Computed values

According to PET-OMat-S (machine-learned potential), α-Sn in #227 (biaxially strained by +1% in the (110) plane) (remark: without LO-TO splitting) has a highest optical phonon frequency at Γ of 175 cm^-1. Measurements on Sn (diamond cubic (alpha-Sn), Fd-3m) find a highest zone-centre phonon of 198 cm⁻¹ (film, 300 K, Raman spectroscopy).

At the HSE06+D3(BJ) level, TaSe$_{2}$ in #166 (shear strain of +3.38% between the [1-100] and [11-20] directions) (remark: without LO-TO splitting) shows a highest optical phonon frequency at Γ of 289 cm^-1.